Computed values

Crystal  Space group  System  measured  Theory  Remark  Result
BiAlO$_{3}$  No. 194  -  BiAlO3 (perovskite, R3c): density 8.201 g/cm³ (from unit-cell volume)  r²SCAN  -  density ρ 7.369 g/cm^3; average nearest-neighbor distance 1.963 Å; cell parameter a 3.504 Å; c lattice constant 12.04 Å; mean distance between the bismuth site and the 6 closest atoms 2.350 Å
Mg$_{2}$PdZn  No. 123  -2% uniaxial strain along [110]  -  GGA-PBE  doubtful  avg. Fermi velocity v$_{F}$ 9.626 10⁵ m/s; energy relative to the unstrained structure 2.452 meV/atom
InSb  -  at 4 GPa  InSb (zinc blende, F-43m) at ambient pressure: highest zone-centre phonon 180 cm⁻¹ (Raman spectroscopy)  PET-OMat-S+D3(BJ) (machine-learned potential)  without LO-TO splitting  highest-frequency Γ mode without LO–TO splitting 189 cm^-1
SnSiO$_{4}$  No. 109  -  -  GGA-PBEsol  -  electron effective mass 0.28 m_e
ZrN  No. 194  -  -  r²SCAN  -  near-Fermi-level density of states (DOS, window half-width ≈ 0.2 eV) 0.328 states/eV per atom
SnGeC$_{14}$  No. 115  -  -  GGA-PBEsol  -  hole effective mass (harmonic mean over directions) 0.366 m_e
Cs$_{6}$AuCuO$_{2}$  No. 187  +0.5% biaxial strain in the (0001) plane  -  GGA-PBEsol  -  energy relative to the unstrained structure 0.059 meV/atom
Nb$_{4}$CN$_{3}$  No. 164  -  -  GGA-PBE  -  near-Fermi-level density of states (DOS, window half-width ≈ 0.2 eV) 0.362 states/eV per atom
Cd6S4SeTe  P3m1  -  -  GGA-PBE  -  volume per atom 27.8 A^3/atom
GaAl$_{2}$P$_{3}$  No. 119  +2% biaxial strain in the (100) plane, other dimensions held  -  GGA-PBEsol  doubtful  electron effective mass 0.34 m_e
Sc$_{2}$TaNbO$_{8}$  No. 3  -  -  MACE-MPA-0+D3(BJ) (machine-learned potential)  -  volume per atom 11.8 A^3/atom
Tl2Ag2SnS4  Ibam  -  -  GGA-PBEsol  -  volume per atom 23.9 A^3/atom
rocksalt ZnS  No. 225  -  -  revPBE  -  relative total energy (P3m1 phase taken as zero) 238.8 meV/atom
MgZnO$_{2}$  No. 227  -  -  r²SCAN  doubtful: it includes the strain energy of another functional's geometry  formation energy from the elements -2.29 eV/atom
PbCd2S3  Cc  -3.6% uniaxial strain along [010], other dimensions held  -  GGA-PBE  -  calculated minimum direct band gap 1.983 eV
NbRu2Al  Fm-3m  -  -  r²SCAN  -  formation energy from the elements -0.76 eV/atom
Sn$_{3}$GeSi$_{2}$N$_{8}$  No. 6  -  -  GGA-PBEsol  -  volume per atom 13.2 A^3/atom
Ga7AlP2As6  R3  -  -  GGA-PBEsol  -  formation energy from the elements -0.22 eV/atom
Au$_{7}$Cu  No. 12  -  -  MACE-MPA-0 (machine-learned potential)  -  incompressibility 134 GPa
W$_{4}$Cu$_{3}$  No. 42  -  -  GGA-PBE  -  volume per atom 14.6 A^3/atom
MgGa2O4  R3m  -  -  GGA-PBE  -  arithmetic mean of the Voigt and Reuss shear moduli 78.09 GPa; VRH Young's modulus 201.8 GPa; relative total energy (Imma phase taken as zero) 20.49 meV/atom; Voigt-Reuss-Hill Poisson ratio ν$_{VRH}$ 0.292; aggregate compressional wave velocity V$_{P}$ 7.247 km/s
W4S5Se3  Cm  -1% uniaxial strain along [001]  -  PBE+D3(BJ)  doubtful  electron effective mass 0.48 m_e
Sr$_{2}$TiSnO$_{6}$  No. 99  +2.25% biaxial strain in the (001) plane  -  LDA  -  volume per atom 12.6 A^3/atom
BaTi$_{2}$O$_{5}$  No. 12  -  volume 12.68 Å³/atom (diffraction)  GGA-PBE  -  volume per atom 13.1 A^3/atom
Cd$_{3}$ZnS$_{4}$  No. 215  -1% biaxial strain in the (001) plane  -  PET-OMat-S (machine-learned potential)  -  volume per atom 24.4 A^3/atom
SnCdS2  P4/mmm  -  -  r²SCAN  -  volume per atom 22.3 A^3/atom
PtNi$_{3}$Al$_{4}$  No. 123  -  -  AM05  doubtful: it includes the strain energy of another functional's geometry  formation energy from the elements -0.71 eV/atom
CoCu$_{2}$Al$_{3}$  No. 123  -  -  SCAN  doubtful: it includes the strain energy of another functional's geometry  formation energy from the elements -0.45 eV/atom
Li$_{2}$CdZnP$_{2}$  No. 160  -  -  GGA-PBEsol  -  calculated minimum direct band gap 0.975 eV
CoFe  No. 38  -1.5% uniaxial strain along [001]  unstrained Fe0.5Co0.5 (alloy): ordered moment 2.9 μB (for Fe, neutron diffraction)  GGA-PBEsol  -  near-Fermi-level density of states (DOS, window half-width ≈ 0.2 eV) 0.901 states/eV per atom; degree of spin polarisation around E$_{F}$ -62.39 %; max. atomic spin moment m$_{s}$ 2.708 Bohr magnetons
WMoS$_{4}$  No. 187  -  WMoS4 (alloy, P63/mmc): band gap 1.4 eV (photoluminescence at ambient conditions)  GW (G0W0@PBE)  -  calculated energy band gap 1.26 eV
HfTi$_{2}$VO$_{8}$  No. 6  +2.4% uniaxial strain along [100], other dimensions held  -  BLYP  -  max. atomic spin moment m$_{s}$ 0.988 Bohr magnetons